According to PW91, a (10-10) slab of wurtzite cadmium telluride (t_film = 8.1 Å) has a conduction band minimum below the vacuum level of 3.82 eV. In the lab, CdTe (F-43m) shows an electron affinity of 4.28 eV (p-type). At the PBE level, a (110) slab of chalcopyrite lithium indium telluride (t_film = 6.9 Å) shows a conduction band minimum below the vacuum level of 3.82 eV. At the PBEsol level, a (11-20) slab of CuPt-ordered InAlP₂ (R3m, No. 160) (t_film = 6.0 Å) shows a surface energy of 0.84 J m-2. At the PBEsol level, Ga2 In1 N5 Sc2 (C2/m, No. 12) shows a volume per atom of 10.8 Å³/atom. At the PBE level, a (110) slab of B2 nickel monoaluminide (Pm-3m, No. 221) (t_film = 8.2 Å) shows a surface energy of 1.58 J m-2. According to HSE06, the (100) surface of Sn2SSe (Pmn21) (6.2 Å film) has a computed minimum direct energy gap of 1.389 eV. At the rSCAN level, Sc substituting for Nb in C1 Nb2 P1 (P6₃/mmc, No. 194) (site fraction 1/16) (remark: doubtful: it includes the strain energy of another functional's geometry) shows a substitutional energy of -1.07 eV. At the AM05 level, CrTaO4 (Cmmm) (remark: doubtful: it includes the strain energy of another functional's geometry) shows an enthalpy of formation of -2.35 eV per atom. According to PET-MAD-S 1.6 (machine-learned potential), cubic titanium dihydride has a volume per atom of 7.2 Å³/atom. Experimentally, it has a volume of 7.42 Å³/atom (diffraction). According to revPBE, the neutral C vacancy (next to 3 Si and 1 Ti) in C2 Si1 Ti1 (P6₃mc, No. 186) (supercell size: 32 atoms, reference: pure elements) (remark: doubtful: it includes the strain energy of another functional's geometry) has a formation energy E_f of 2.07 eV. At the LAK level, Hf1 S2 Se2 Zr1 (Cm, No. 8) shows a computed energy band gap of 0.95 eV. According to LDA, Hf1 S1 Te1 (P3m1, No. 156) has an avg. Fermi velocity vF of 3.985 10⁵ m/s. At the PBE+D3(BJ) level, LiBiCl4 (C2/m) shows a computed minimum direct energy gap of 3.051 eV. According to LDA, the (100) surface of MnP-type NiSi (Pnma) (10.1 Å film) has a mean nearest-neighbour distance of 2.247 Å, a slab thickness between the outermost nuclei of 9.157 Å and a min. internuclear distance of 2.211 Å. At the PET-OMat-S (machine-learned potential) level, a (100) slab of Pt1 Si3 Sm1 (I4mm, No. 107) (t_film = 4.3 Å) shows a surface energy of 0.98 J m-2. At the PBE level, the (100) surface of Ru2NiAl3 (Cmmm) (8.2 Å film) shows a density of electronic states g(E) within roughly 0.2 eV on either side of the Fermi level of 0.625 states/eV per atom. At the HSE06@PBE level, AlIn3Ga2Se4S2 (Cm) shows a computed energy band gap of 1.53 eV. At the HSE06+D3(BJ) level, Al2 As1 P1 (P-4m2, No. 115) shows a computed largest spacing between adjacent energy levels near the Fermi level of 2.039 eV and a computed E_LUMO − E_HOMO of 2.039 eV. At the r2SCAN level, the neutral Cu vacancy in Al4 Cu1 Ru1 (I422, No. 97) (supercell size: 24 atoms, reference: pure elements) shows a formation energy E_f of 1.10 eV. According to r2SCAN, Mo substituting for Ti in N2 Ti1 Zr1 (R-3m, No. 166) (site fraction 1/7) has a density of electronic states g(E) within roughly 0.4 eV on either side of the Fermi level of 0.401 states/eV per atom. At the MACE-MPA-0 (machine-learned potential) level, a (001) slab of C54 titanium disilicide (t_film = 10.7 Å) shows a surface energy of 1.76 J m-2. According to AM05, the neutral Pt vacancy in K₂PtBr₄ (potassium tetrabromoplatinate) (P4/mmm, No. 123) (+2.4% biaxial strain in the (001) plane of the ordered structure, 28-atom supercell) has a net spin magnetization integrated over the cell of 2 μB and a largest on-site spin moment of 0.310 μB. According to PBEsol, P substituting for Pb in C3 Ge2 Pb1 (P3m1, No. 156) (site fraction 1/4) has a density of electronic states g(E) within roughly 0.4 eV on either side of the Fermi level of 0.204 states/eV per atom. According to PBE+D3(BJ), an ultrathin sheet of O4 Sn3 Zn1 (Pmm2, No. 25) (3-layer slab) has a mean nearest-neighbour distance of 2.123 Å, a thickness excluding van der Waals radii of 11.88 Å and a mean interlayer distance of 4.747 Å.